Computed values

DFT-r2SCAN gives monoclinic Nb₃Mo₂C in C2/m a volume per atom of 15 Å³/atom.
DFT-r2SCAN gives ScVO4 in P21/c a volume per atom of 13 Å³/atom. As measured, ScVO4 (I41/amd) has a volume of 11.72 Å³/atom (diffraction).
DFT-r2SCAN gives monoclinic BaHfSnTe₅ in C2/m a volume per atom of 38 Å³/atom.
r2SCAN+rVV10 gives AlSn3Sb3 in P-3m1 a volume per atom of 30 Å³/atom.